First-principles data

crystal  space group  case  theory  result  experiment
W2MnFe3  P63/mmc, no. 194  -  r2SCAN meta-GGA  self-consistent anisotropy field in r2SCAN -149.8 T; self-consistent magnetic hardness κ in r2SCAN 0.00; self-consistent bound on the energy product in r2SCAN 0 kJ/m³; magnetisation μ0M in r2SCAN 0.33 T  -
Cs2Ru2O9  R-3m  -  r2SCAN meta-GGA  density 3.85 g/cm³; energy above competing phases 194 meV/atom; cohesive energy 3.99 eV/atom  -
ZrMn2 Laves phase  -  NM calculation  r2SCAN meta-GGA  bulk modulus 209 GPa  ZrMn2 (P63/mmc): bulk modulus = 150 GPa (powder, high-pressure X-ray diffraction)
cobalt phosphosulphide  Pmn21, no. 31  -  DFT (PBE)  formation energy -0.58 eV per atom  -
BaZn(CO3)F2  P63/m, no. 176  -  r2SCAN+rVV10  density 5.10 g/cm³; energy above competing phases -27 meV/atom; cohesive energy 5.37 eV/atom  -
SrAl2ThO6  P4/mmm  -  r2SCAN meta-GGA  magnetic moment 0.00 μB per atom  -
HfNiPH  Pnma, no. 62  -  DFT (PBE)  volume 11.2 Å³ per atom  -
Bi2CoFeO6  I4mm, no. 107  -  PBE+U  formation energy -1.45 eV per atom  -
CsLi3Mn4Sb4  I4mm, no. 107  -  r2SCAN+rVV10  volume 24.4 Å³ per atom  -
Mn2Rh4AlSi  I41/amd, no. 141  -  r2SCAN meta-GGA  formation energy -0.83 eV per atom  -
monoclinic potassium hexabromotellurate(IV)  -  -  r2SCAN+rVV10  magnetic moment 0.00 μB per atom  -
Gd2Ru3Os  P63/mmc, no. 194  -  r2SCAN meta-GGA  magnetic moment 2.06 μB per atom  -
ZrIn  P4/mmm, no. 123  -  r2SCAN meta-GGA  magnetic moment 0.00 μB per atom  -
CaNi2As2  I4/mmm, no. 139  -  r2SCAN+rVV10  volume 16.1 Å³ per atom  -
NdRe2Si2  I4/mmm  -  r2SCAN meta-GGA  formation energy -0.47 eV per atom  -
BiVO4  Amm2  -  DFT (PBE)  formation energy -1.88 eV per atom  -
half-Heusler HfPtPb  -  -  r2SCAN meta-GGA  density 14.48 g/cm³; cohesive energy 5.74 eV/atom  -
BaNiC2  P4/mmm, no. 123  -  r2SCAN meta-GGA  shear modulus 24 GPa; Young's modulus 63 GPa  -
ScTiFe2Si2  Pmn21  -  DFT (PBE)  formation energy -0.69 eV per atom  -
KPdCrF6  F-43m, no. 216  -  r2SCAN+U  density 3.85 g/cm³; energy above competing phases 32 meV/atom  -
Ti5MnSb2  I4/mcm, no. 140  -  r2SCAN meta-GGA  largest atomic moment 2.62 μB; size of the spin polarisation at Fermi level 23 %  -
CaMgSi  P63/mmc  -  r2SCAN meta-GGA  formation energy -0.41 eV per atom  -
TlCuZrSe3  Cmcm  -  r2SCAN meta-GGA  density 6.84 g/cm³; energy above competing phases -19 meV/atom; cohesive energy 4.24 eV/atom  -
Sr2CoH5  I4mm, no. 107  -  r2SCAN meta-GGA  formation energy -0.53 eV per atom  -
SrMn2UO6  Fm-3m, no. 225  -  r2SCAN+U  magnetic moment 0.00 μB per atom  -
CsCuThSe3  P21/m  -  r2SCAN meta-GGA  density 5.67 g/cm³; cohesive energy 4.55 eV/atom  -
BaCdSe2  Pnma, no. 62  -  r2SCAN+rVV10  density 5.72 g/cm³; energy above competing phases 22 meV/atom; cohesive energy 3.80 eV/atom  -
Fe3RuV2O12  Cc, no. 9  -  a test of r2SCAN+U's magnetic order (no splitting calculated)  mean altermagnetic splitting in HSE06 0.000 eV  -
BiCdO3  P21/c, no. 14  -  HSE06 hybrid DFT  calculated least direct gap 2.32 eV  -
CoNiAl2  P4/mmm  -  r2SCAN meta-GGA  largest atomic moment 0.77 μB; magnetisation 0.18 T; size of the spin polarisation at Fermi level 23 %; lead of parallel spins over the best other order 12 meV per magnetic atom  -
ThAsTe  P4/nmm, no. 129  NM calculation  r2SCAN+rVV10  density 8.81 g/cm³; cohesive energy 5.34 eV/atom; states at Fermi level 0.21 per eV per atom  -
LiVCl3  R3c  -  r2SCAN meta-GGA  largest atomic moment 2.49 μB; magnetisation 0.36 T; lead of parallel spins over the best other order 2 meV per magnetic atom  -